Calculated properties

Crystal & Symmetry & System & Theory & Remark & Result & expt. \\
\hline
simple cubic BaBiO₃ & - & under 4 GPa & HSE12s & - & computed band gap 0.00 eV & - \\
VMo3S7Te & P3m1 & - & r²SCAN+D3(BJ) & - & D(E) averaged from about 0.4 eV below to about 0.4 eV above E_F 0.162 states/eV per atom; spin polarization P close to the Fermi level -33.92 %; maximum local spin moment 0.956 μB & - \\
ZrS₃ & Cmcm & under 4.5 GPa & DFT (LDA) & doubtful & hole effective mass (harmonic mean over directions) 1.428 m_0 & ZrS3 (P21/m) at ambient pressure: hole mass 0.49 m_e (along a, nano-ARPES) \\
Y₄SnPTe₂ & Imma & C2/m site ordering, fraction of unlike pairs = 46% & DFT-r2SCAN & - & density 5.619 g/cc; mean NN distance 2.965 Å; unit cell dimension a 8.540 Å; b lattice parameter 8.654 Å; lattice parameter c 12.16 Å & - \\